formula  space group  system  method  remark  result  experimental value
ZrSi (zirconium monosilicide)  Cmmm  -  DFT-r2SCAN  -  atomic volume 18.3 Å³ per atom  ZrSi (Cmcm): volume = 17.49 Å³/atom (diffraction)
SnGe4SeTe4  Cm  under biaxial strain of -2% in the (010) plane  HSE06@PBE  -  computed lowest direct bandgap 0.586 eV  -
Ta3W3N4  P4mm  -  MACE-MPA-0 (machine-learned potential)  -  minimum optical phonon frequency ω_min at the Γ point (imaginary modes negative) 46.54 cm⁻¹  -
AlPS4 (aluminum thiophosphate)  I222  -  DFT (LDA)  doubtful: it includes the strain energy of another functional's geometry  formation energy from the elements -0.65 eV per atom  -
Co3Ti3Ge2Si  P-62m  under biaxial strain of -1% in the (0001) plane  DFT-PBE  doubtful: the average over energy may be far from the value at the Fermi level itself, and can even change the other way  density of states N(E) averaged over approximately EF ± 0.2 eV 0.789 states/eV per atom  -
AlAu  Fd-3m  with the lattice vectors of LiAl  revPBE  -  density of states N(E) averaged over approximately EF ± 0.2 eV 0.532 states/eV per atom; avg. Fermi velocity vF 7.940 10⁵ m/s  -
TaSbO5  Pm  -  MACE-MPA-0 (machine-learned potential)  doubtful  atomic volume 14.2 Å³ per atom  -
cubic lithium bismuthide  -  under biaxial strain of +2.4% in the (001) plane, other dimensions fixed  DFT-PBE  -  CBM effective mass 0.35 m0  -
NiCoSi2  P4/mmm  -  DFT-r2SCAN  -  density of states N(E) averaged over approximately EF ± 0.2 eV 0.481 states/eV per atom; avg. Fermi velocity vF 4.163 10⁵ m/s  -
ordered GaTe0.25Se0.75  P3m1  external pressure of 1 GPa  HSE06@PBE  -  computed energy gap 1.08 eV  -
Sn4Cu2NiPd  P-3m1  -  SevenNet-l3i5 (machine-learned potential)  without LO-TO splitting  highest optical phonon frequency at Γ 229 cm⁻¹  -
Sn2Cs2Cl3Br3  P-4m2  uniaxial strain ε = +1.2% along [100]  DFT-PBE  -  strain-induced change in total energy 0.648 meV/atom; σ_uniaxial (tensile > 0) 0.490 GPa  -
Sn3WSTe7  Pm  -  MACE-MPA-0 (machine-learned potential)  doubtful: it includes the strain energy of another functional's geometry  formation energy from the elements -0.10 eV per atom  -
W3TaS8  Pmm2  external pressure of 2 GPa  r2SCAN+D3(BJ)  -  distance from sulfur to the furthest atom in its first coordination sphere 2.441 Å; dilatation ΔV/V -3.474 %  -
wurtzite indium phosphide  -  -  PBE0@PBE  -  computed energy gap 2.02 eV  InP (P63mc): band gap = 1.42 eV (nanostructure, 300 K, photoluminescence)
ordered Hf0.5Ti0.5N  Pmmn  under biaxial strain of -3% in the (001) plane  DFT-PBEsol  -  density of states N(E) averaged over approximately EF ± 0.2 eV 0.351 states/eV per atom  -
Co3Pd2RuSi3  Amm2  -  DFT-PBEsol  -  atomic volume 12.2 Å³ per atom  -
ordered Mg0.5Hg0.5I2  P-4m2  under biaxial strain of +1.5% in the (001) plane  PBE+D3(BJ)  -  εzz (z normal to the (001) plane) -2.007 %  -
ZrGeSi2O8  C2  under biaxial strain of -3% in the (100) plane  DFT-PBEsol  -  atomic volume 15.8 Å³ per atom  -
In6PAs3Sb2  Pmm2  -  DFT (LDA)  -  atomic volume 29.0 Å³ per atom  -
Ti3WO8  P2/m  -  DFT-PBEsol  -  unit-cell parameter a 4.677 Å; lattice constant b 2.907 Å; c 9.344 Å; density 5.954 g/cc; mean nearest-neighbour (NN) spacing 1.941 Å; conventional unit cell angle β 90.89 degrees  -
ordered Ga1.5Al0.5O3  Cm  uniaxial strain ε = -1.2% along [010]  DFT-PBE  -  strain-induced change in total energy 1.381 meV/atom; σ_uniaxial (tensile > 0) -3.293 GPa  -
tetragonal hafnia  -  uniaxial strain ε = +1.5% along [100]  PET-OMAD-S (machine-learned potential)  without LO-TO splitting  highest optical phonon frequency at Γ 651 cm⁻¹  unstrained HfO2 (monoclinic, P21/c): highest zone-centre phonon = 774 cm⁻¹ (highest Raman-active mode, Raman spectroscopy)
NiMnBa2O6  P4/mmm  -  DFT-PBEsol  doubtful: it includes the strain energy of another functional's geometry  formation energy from the elements -1.87 eV per atom  -